With HSE06 hybrid DFT, we obtain for AlZn2AgLa (#44) an electronic DOS in a window of about ±0.2 eV centered on the Fermi energy of 0.539 states/eV per atom.

Calculations on Nb2BSb (#194) (lattice fixed to that of Nb2BAs) with DFT (PBEsol) yield an electronic DOS in a window of about ±0.2 eV centered on the Fermi energy of 0.307 states/eV per atom.

Calculations on PbCdAg2S2Se2 (#42) with optB88-vdW yield an electronic DOS in a window of about ±0.2 eV centered on the Fermi energy of 0.290 states/eV per atom.

With optB88-vdW, we obtain for Na2MnSnSTe3 (Cm) an electronic DOS in a window of about ±0.2 eV centered on the Fermi energy of 0.233 states/eV per atom, a spin polarization near the Fermi level of -6.12 % and a maximum local spin moment of 3.812 μ_B.

With HISS, we obtain for AlRhNi2 (#123) (lattice fixed to that of Pt2RhAl) an electronic DOS in a window of about ±0.2 eV centered on the Fermi energy of 0.290 states/eV per atom, a spin polarization near the Fermi level of -23.53 % and a maximum local spin moment of 0.981 μ_B.

Calculations on cobalt distannide (CoSn2) (#140) (uniaxial strain ε = +1.2% along [100]) with TM yield an electronic DOS in a window of about ±0.2 eV centered on the Fermi energy of 0.450 states/eV per atom, an energy relative to the unstrained structure of 1.449 meV/atom and a uniaxial stress (tension positive) of 2.550 GPa.

With DFT (PBEsol), we obtain for GaAuAgMgCa (#20) an electronic DOS in a window of about ±0.2 eV centered on the Fermi energy of 0.460 states/eV per atom.

Calculations on Cu3Nb (#123) with N12-SX yield an electronic DOS in a window of about ±0.2 eV centered on the Fermi energy of 0.367 states/eV per atom and an average vF of 7.718 10⁵ m/s.

Calculations on GePb2C2Sn (#119) with r2SCAN meta-GGA yield an electronic DOS in a window of about ±0.2 eV centered on the Fermi energy of 0.417 states/eV per atom.

With DFT (PBEsol), we obtain for yttrium nickel borocarbide (YNi2B2C) (#139) an electronic DOS in a window of about ±0.2 eV centered on the Fermi energy of 0.486 states/eV per atom, an intraband plasma frequency ωp (isotropic average) of 4.625 eV, an intraband plasma frequency ωp (E ∥ ab) of 4.806 eV, a ħω_p,c of 4.240 eV, a directionally averaged resistivity–mean free path product of 9.836 10⁻¹⁶ Ω m² and a bulk resistivity × MFP, basal plane of 9.078 10⁻¹⁶ Ω m². Experimentally, it has a plasma energy of 4.25 eV (by reflectance and electron energy loss).

Calculations on Zn3Zr2Ti (#123) with r2SCAN meta-GGA yield an electronic DOS in a window of about ±0.2 eV centered on the Fermi energy of 0.303 states/eV per atom.

Calculations on Al3Pt2 (#164) with r2SCAN+D3(BJ) yield an electronic DOS in a window of about ±0.2 eV centered on the Fermi energy of 0.163 states/eV per atom, an intraband plasma frequency ωp (isotropic average) of 5.575 eV, an intraband plasma frequency ωp (E ∥ ab) of 6.109 eV, a ħω_p,c of 4.312 eV, a directionally averaged resistivity–mean free path product of 17.14 10⁻¹⁶ Ω m² and a bulk resistivity × MFP, basal plane of 14.26 10⁻¹⁶ Ω m².

With WC, we obtain for ZnCuPt2 (#47) an electronic DOS in a window of about ±0.2 eV centered on the Fermi energy of 0.350 states/eV per atom and an average vF of 7.211 10⁵ m/s.

Calculations on InCoFeTi (#216) with r2SCAN meta-GGA yield an electronic DOS in a window of about ±0.2 eV centered on the Fermi energy of 0.252 states/eV per atom, an average vF of 1.825 10⁵ m/s, a Voigt–Reuss–Hill shear modulus of 105.1 GPa, a modulus of elasticity (Hill average) of 265.4 GPa, an elastic stiffness c11 of 317.1 GPa and an elastic stiffness c12 of 121.6 GPa.

Calculations on Ni2W (#71) (+2% (001) biaxial strain, out-of-plane dimension fixed) with HSE06 hybrid DFT yield an electronic DOS in a window of about ±0.2 eV centered on the Fermi energy of 0.418 states/eV per atom, an average vF of 6.067 10⁵ m/s, an energy relative to the unstrained structure of 18.61 meV/atom and a ⟨σ∥⟩ (tension positive) of 11.85 GPa.

With HSE06 hybrid DFT, we obtain for Bi3Ba2 (#71) (+1% isotropic strain within the (001) plane) an electronic DOS in a window of about ±0.2 eV centered on the Fermi energy of 0.367 states/eV per atom, an energy relative to the unstrained structure of 2.134 meV/atom and a ⟨σ∥⟩ (tension positive) of 0.836 GPa.

With DFT (PBEsol), we obtain for Fe2C (I4/mcm) (on the lattice of Fe2B) an electronic DOS in a window of about ±0.2 eV centered on the Fermi energy of 0.803 states/eV per atom, a spin polarization near the Fermi level of -23.23 % and a maximum local spin moment of 1.863 μ_B.

Calculations on RuAuZnSn (F-43m) with OFR2 yield an electronic DOS in a window of about ±0.2 eV centered on the Fermi energy of 0.738 states/eV per atom and an average vF of 4.609 10⁵ m/s.

With HSE12s+SOC, we obtain for vanadium digermanide (VGe2) (#139) an electronic DOS in a window of about ±0.2 eV centered on the Fermi energy of 0.328 states/eV per atom and an average vF of 6.289 10⁵ m/s.

Calculations on CuV5 (#65) with r2SCAN meta-GGA yield an electronic DOS in a window of about ±0.2 eV centered on the Fermi energy of 1.114 states/eV per atom.

With MS-B86bl, we obtain for CuSr6N (#12) an electronic DOS in a window of about ±0.2 eV centered on the Fermi energy of 0.744 states/eV per atom.

With MS1, we obtain for TiTaCo2Si2 (Amm2) (-2.4% biaxial strain in the (010) plane) an electronic DOS in a window of about ±0.2 eV centered on the Fermi energy of 0.705 states/eV per atom, an energy relative to the unstrained structure of 6.805 meV/atom and a ⟨σ∥⟩ (tension positive) of -3.189 GPa.

With DFT-LDA, we obtain for AuPt2Mg3 (#123) (+0.75% isotropic strain within the (110) plane) an electronic DOS in a window of about ±0.2 eV centered on the Fermi energy of 0.250 states/eV per atom.

With optB86b-vdW, we obtain for Fe2Sr2OS2Cl2 (#139) (uniaxially strained by +2% along [001], zero transverse strain) an electronic DOS in a window of about ±0.2 eV centered on the Fermi energy of 0.391 states/eV per atom, a spin polarization near the Fermi level of -82.20 % and a maximum local spin moment of 3.468 μ_B.

Calculations on IrCoLaGe2 (#119) with DFT (PBEsol) yield an electronic DOS in a window of about ±0.2 eV centered on the Fermi energy of 0.544 states/eV per atom, a Voigt–Reuss–Hill shear modulus of 75.47 GPa, a modulus of elasticity (Hill average) of 190.9 GPa, an elastic stiffness c11 of 226.6 GPa, an elastic stiffness c12 of 96.22 GPa and an elastic stiffness c13 of 98.41 GPa.

Calculations on AgPd (#227) with DFT (PBEsol) (remark: doubtful) yield an electronic DOS in a window of about ±0.2 eV centered on the Fermi energy of 0.507 states/eV per atom.

Calculations on Ni7Ge (#225) (+1.2% isotropic strain within the (001) plane) with DFT (PBEsol) yield an electronic DOS in a window of about ±0.2 eV centered on the Fermi energy of 1.312 states/eV per atom, a spin polarization near the Fermi level of -63.01 %, a maximum local spin moment of 0.563 μ_B, an energy relative to the unstrained structure of 2.225 meV/atom and a ⟨σ∥⟩ (tension positive) of 2.686 GPa.

With WC, we obtain for VWIrCu (Pmmm) an electronic DOS in a window of about ±0.2 eV centered on the Fermi energy of 0.631 states/eV per atom and an average vF of 4.311 10⁵ m/s.

Calculations on Al2Mg6N (#225) (lattice fixed to that of Mg6In2N) with HSE06 hybrid DFT yield an electronic DOS in a window of about ±0.2 eV centered on the Fermi energy of 0.402 states/eV per atom.

Calculations on CaAg2In (Fm-3m) (on the lattice of YAg2In) with r2SCAN meta-GGA yield an electronic DOS in a window of about ±0.2 eV centered on the Fermi energy of 0.408 states/eV per atom, an intraband plasma frequency ωp (isotropic average) of 6.379 eV and a directionally averaged resistivity–mean free path product of 11.46 10⁻¹⁶ Ω m².

With HSE06 hybrid DFT, we obtain for ZnRh2Ti (#225) an electronic DOS in a window of about ±0.2 eV centered on the Fermi energy of 0.098 states/eV per atom.

Calculations on Ga2ZrHf (#38) with DFT (PBEsol) yield an electronic DOS in a window of about ±0.2 eV centered on the Fermi energy of 0.560 states/eV per atom, an average vF of 4.384 10⁵ m/s, a Voigt–Reuss–Hill shear modulus of 74.72 GPa, a modulus of elasticity (Hill average) of 187.8 GPa, an intraband plasma frequency ωp (isotropic average) of 4.125 eV and a directionally averaged resistivity–mean free path product of 14.07 10⁻¹⁶ Ω m².